DFT results

Crystal	Symmetry	Functional	Remark	Volume per atom [Å^3/atom]	experiment
InGa₂PSbAs	No. 1	DFT (r2SCAN)	-	25.6	-
Cd2Hg2ZnS5	Imm2	Stillinger-Weber (force field)	-	23.8	-
HfVSi₄	No. 38	DFT (PBE)	-	14.8	-
SnSi3	I-42d	DFT (PBEsol)	-	18.0	-
MgZn₅O₆	No. 157	MACE-MPA-0 (machine-learned potential)	-	12.4	-
Sr2HfZrO6	I4/m	DFT (LDA)	-	13.2	-
trigonal Te	P3121	MACE-MPA-0 (machine-learned potential)	doubtful: it relaxed to a cell whose proportions differ from the given one's by over 8%	32.6	volume = 33.94 Å³/atom (diffraction)
wurtzite InN	-	DFT (r2SCAN)	-	15.6	volume = 15.39 Å³/atom (diffraction)
HfZrTiGeO₈	No. 16	r2SCAN+rVV10	-	10.3	-
NbN	Fm-3m	RPBE	-	11.2	volume = 10.57 Å³/atom (diffraction)
TiSn2Se6	C2/m	PBE+D3(BJ)	-	23.9	-
YLuSc₂O₆	No. 146	DFT (PBEsol)	-	13.2	-
Mg₂HgZnSe₄	No. 8	SevenNet-l3i5+D3(BJ) (machine-learned potential)	-	26.0	-
hcp Ru	-	DFT (LDA)	-	13.1	volume = 13.55 Å³/atom (diffraction)
rocksalt CsCl	-	PET-OMat-S (machine-learned potential)	-	44.4	volume = 43.24 Å³/atom (diffraction)
RbYCdN₂	No. 16	DFT (PBEsol)	-	24.1	-